Task: estimate the r²SCAN result for monoclinic GdK<sub>3</sub>O<sub>8</sub>V<sub>2</sub> (P2<sub>1</sub>/m, monoclinic).
Answer: volume magnetization μ<sub>0M</sub> 0.38 T

Task: estimate the r²SCAN result for orthorhombic CuGeMnS<sub>4</sub> (Imma, orthorhombic).
Answer: volume magnetization μ<sub>0M</sub> 0.32 T and spin polarization at the Fermi level 31 %

In the lab, Co2FeGe (Fm-3m) shows a saturation moment per atom of 1.498 μB (polycrystal, saturation magnetization).
Q: What does r²SCAN give for Heusler Co2FeGe (Fm-3m)?
A: The volume magnetization μ<sub>0M</sub> is 1.51 T and the spin polarization at the Fermi level is 100 %.

As measured, MnB (Pnma) has a saturation moment per atom of 0.92 μB (10 K, vibrating sample magnetometry).
Q: What does r²SCAN give for beta-manganese monoboride?
A: The volume magnetization μ<sub>0M</sub> is 1.46 T and the spin polarization at the Fermi level is -28 %.

Task: estimate the r2SCAN+U result for Cr<sub>2</sub>Mn<sub>3</sub>O<sub>12</sub>Si<sub>3</sub> garnet.
Answer: volume magnetization μ<sub>0M</sub> 1.20 T

When NiPt (disordered, Fm-3m) is measured, the saturation moment per atom is 0.25 μB (disordered, vibrating sample magnetometer).
Task: estimate the r²SCAN result for CuAu-type NiPt.
Answer: volume magnetization μ<sub>0M</sub> 0.57 T and spin polarization at the Fermi level -61 %